| Compound | Space group | Case | Functional | Remark | Result | experiment |
|---|---|---|---|---|---|---|
| Li4CaMgSi2 | R3m | +1% biaxial strain in the (0001) plane | DFT-PBEsol | - | mean density of states in a window of roughly ±0.2 eV centred on EF 0.105 states/eV per atom; elastic strain energy 0.066 meV atom⁻¹; average in-plane stress (σxx + σyy)/2 (tensile > 0) -0.042 GPa | - |
| IrMoO₅ | Amm2, #38 | -1.6% biaxial strain in the (001) plane | DFT-PBE | doubtful | mean density of states in a window of roughly ±0.2 eV centred on EF 0.250 states/eV per atom | - |
| LaB6 | Pm-3m | on the lattice of YB6 | DFT-PBEsol | - | mean density of states in a window of roughly ±0.2 eV centred on EF 0.119 states/eV per atom; Hill shear modulus 144.8 GPa; VRH-averaged elastic modulus E 352.8 GPa; stiffness matrix element C11 543.2 GPa; stiffness matrix element C12 41.24 GPa; stiffness matrix element C44 98.52 GPa | unstrained LaB6 (CaB6 type, Pm-3m): Young's modulus 478 GPa; unstrained LaB6 (Pm-3m): C11 453.3 GPa (single crystal, 300 K, sound velocity), C12 18 GPa (single crystal, 200 K, ultrasonic), C44 84 GPa (single crystal, 200 K, ultrasonic) |
| face-centered cubic Co | - | - | DFT-r2SCAN | - | mean density of states in a window of roughly ±0.2 eV centred on EF 0.645 states/eV per atom; average vF 5.391 10⁵ m/s; spin polarization around the Fermi energy -60.83 %; Hill shear modulus 111.9 GPa; VRH-averaged elastic modulus E 286.4 GPa; stiffness matrix element C11 295.8 GPa | Young's modulus 199.7 GPa (β (fcc), 298 K), C11 225 GPa (298 K); Co (P63/mmc): shear modulus 75 GPa |
| ordered Zr₀.₅Ti₀.₅PdSi₂ | Pm, #6 | - | DFT-PBEsol | - | mean density of states in a window of roughly ±0.2 eV centred on EF 0.416 states/eV per atom | - |
| PdGa₂ | I4/mcm, #140 | - | DFT-r2SCAN | - | mean density of states in a window of roughly ±0.2 eV centred on EF 0.385 states/eV per atom | - |
| HfNbN₂ | C2/m, #12 | - | DFT-r2SCAN | - | mean density of states in a window of roughly ±0.2 eV centred on EF 0.326 states/eV per atom | - |
| Pt₃Se₄Te₂ | P3m1, #156 | - | DFT (LDA) | - | mean density of states in a window of roughly ±0.2 eV centred on EF 0.337 states/eV per atom | - |
| WAlN₂ | P3m1, #156 | +3% biaxial strain in the (0001) plane, other dimensions held | DFT-PBEsol | - | mean density of states in a window of roughly ±0.2 eV centred on EF 0.735 states/eV per atom; average vF 2.288 10⁵ m/s | - |
| TiS₂ | P3̄m1, #164 | +1% biaxial strain in the (0001) plane | DFT-PBEsol | doubtful | mean density of states in a window of roughly ±0.2 eV centred on EF 0.180 states/eV per atom | - |
| BaSi₂ | P3̄m1, #164 | on the lattice of CaSi2 | DFT-PBE | - | mean density of states in a window of roughly ±0.2 eV centred on EF 0.372 states/eV per atom | - |
| Zr2TaNb2N5 | R3m | - | DFT-PBEsol | - | mean density of states in a window of roughly ±0.2 eV centred on EF 0.415 states/eV per atom | - |
| RuIrCo | Imm2, #44 | - | DFT-r2SCAN | - | mean density of states in a window of roughly ±0.2 eV centred on EF 1.041 states/eV per atom; average vF 4.101 10⁵ m/s; spin polarization around the Fermi energy -21.62 %; largest atomic spin magnetic moment 1.640 μ_B | - |
| TaNbMo₃ | R3m, #160 | +3.6% uniaxial strain along [1-100] | DFT-r2SCAN | - | mean density of states in a window of roughly ±0.2 eV centred on EF 0.502 states/eV per atom; elastic strain energy 14.16 meV atom⁻¹; uniaxial stress σ (positive in tension) 7.194 GPa | - |
| NbAs2 | I4/mmm | on the lattice of NbSi2 | RPBE | - | mean density of states in a window of roughly ±0.2 eV centred on EF 0.404 states/eV per atom; average vF 8.537 10⁵ m/s | - |
| TiHfCN | R3m, #160 | +1.2% uniaxial strain along [0001] | DFT-PBE | - | mean density of states in a window of roughly ±0.2 eV centred on EF 0.314 states/eV per atom; average vF 6.342 10⁵ m/s; elastic strain energy 1.992 meV atom⁻¹; uniaxial stress σ (positive in tension) 5.081 GPa | - |
| TaWS₄ | P6̄m2, #187 | - | DFT (LDA) | - | mean density of states in a window of roughly ±0.2 eV centred on EF 0.393 states/eV per atom | - |
| ordered Ba₀.₅Sr₀.₅RuO₃ | P4/mmm, #123 | -4.5% biaxial strain in the (001) plane, other dimensions held | WC | - | mean density of states in a window of roughly ±0.2 eV centred on EF 0.657 states/eV per atom | - |
| beta′-ZnAg | Pm3̄m, #221 | - | DFT-PBEsol | - | mean density of states in a window of roughly ±0.2 eV centred on EF 0.240 states/eV per atom; average vF 14.16 10⁵ m/s | - |
| MnRhAsBi | P3m1, #156 | - | DFT-PBEsol | - | mean density of states in a window of roughly ±0.2 eV centred on EF 0.641 states/eV per atom; average vF 4.191 10⁵ m/s; spin polarization around the Fermi energy -0.80 %; largest atomic spin magnetic moment 3.591 μ_B | - |
| Mo₄N₃ | I4/mmm, #139 | - | DFT-PBEsol | - | mean density of states in a window of roughly ±0.2 eV centred on EF 0.885 states/eV per atom | - |
| MgAgSb | F-43m | +2.4% biaxial strain in the (001) plane, other dimensions held | DFT (LDA) | - | mean density of states in a window of roughly ±0.2 eV centred on EF 0.181 states/eV per atom; average vF 7.177 10⁵ m/s | - |
| Y₃Sc₃FeSb₂ | Amm2, #38 | -1% uniaxial strain along [010] | LAK | - | mean density of states in a window of roughly ±0.2 eV centred on EF 0.849 states/eV per atom | - |
| TaNb3N4 | Pm | - | DFT-PBE | - | mean density of states in a window of roughly ±0.2 eV centred on EF 0.297 states/eV per atom | - |
| PbSiBi₂ | R3m, #160 | - | DFT (LDA) | - | mean density of states in a window of roughly ±0.2 eV centred on EF 0.570 states/eV per atom; average vF 7.610 10⁵ m/s | - |
| Zr₂VRu₃Si₃ | Amm2, #38 | -2.4% biaxial strain in the (001) plane | DFT-PBE | - | mean density of states in a window of roughly ±0.2 eV centred on EF 0.680 states/eV per atom; spin polarization around the Fermi energy 1.37 %; largest atomic spin magnetic moment 0.391 μ_B; elastic strain energy 19.74 meV atom⁻¹; average in-plane stress (σxx + σyy)/2 (tensile > 0) -8.465 GPa | - |
| RbCu4Te3 | P4/mmm | +3% biaxial strain in the (001) plane | DFT-r2SCAN | - | mean density of states in a window of roughly ±0.2 eV centred on EF 0.361 states/eV per atom; elastic strain energy 3.496 meV atom⁻¹; average in-plane stress (σxx + σyy)/2 (tensile > 0) 0.683 GPa | - |
| In2Te3 | - | sheet | DFT (LDA) | - | mean density of states in a window of roughly ±0.2 eV centred on EF 0.401 states/eV per atom | - |
| YbMn₂Sb₂ | P3̄m1, #164 | -3% biaxial strain in the (0001) plane, other dimensions held | DFT-PBEsol | doubtful | mean density of states in a window of roughly ±0.2 eV centred on EF 0.415 states/eV per atom | - |
| BaSrNb2O6 | P4/mmm | at 10 GPa | DFT-PBEsol | - | mean density of states in a window of roughly ±0.2 eV centred on EF 0.233 states/eV per atom | - |
| ordered Si₀.₅Sn₀.₅ | Cm, #8 | - | PBE+SOC | - | mean density of states in a window of roughly ±0.2 eV centred on EF 0.063 states/eV per atom | - |
| PtSTe | - | ultrathin sheet | DFT (LDA) | - | mean density of states in a window of roughly ±0.2 eV centred on EF 1.143 states/eV per atom | - |